When Al₂O₆SrZr in I4̄2m (at 5 GPa) is calculated with DFT-PBEsol, the calculated band gap E_g is 2.82 eV.

When α-cristobalite SiO2 in P43212 (-2% uniaxial strain along [110]) is calculated with Vashishta (force field), the V/N is 13.4 Å^3/atom. In experiments on unstrained SiO2 (P41212), the volume is 14.27 Å³/atom (296 K, diffraction).

We ran PW91 on a sheet of W2Se3S (+2% biaxial strain in its plane) (remark: doubtful) and found that its valence band maximum below the vacuum level is 5.40 eV.

We ran HSE06@PBE on MgZnO2 in Cm (-2.4% uniaxial strain along [010]) and found that its calculated band gap E_g is 3.58 eV. Experimentally, MgZnO2 (alloy, P63mc) has a band gap of 4.5 eV (film).

We ran DFT-PBE on Co₇Nb₄W₂ in R3̄m and found that its E_f is -0.14 eV/atom.

We ran rev-vdW-DF2 on MnPSe₃ in C2/m (with the lattice vectors of MnPS₃) and found that its net spin moment is 0.81 μB/atom.

We ran DFT-r2SCAN on MgZn2 in C2/c and found that its electronic density of states near the Fermi level (within about 0.2 eV) is 0.243 states/eV per atom.

When MnO₂Zn in P3m1 ((0001)-layered antiferromagnetic order) is calculated with PBE+U, the maximum local spin moment is 4.467 Bohr magnetons.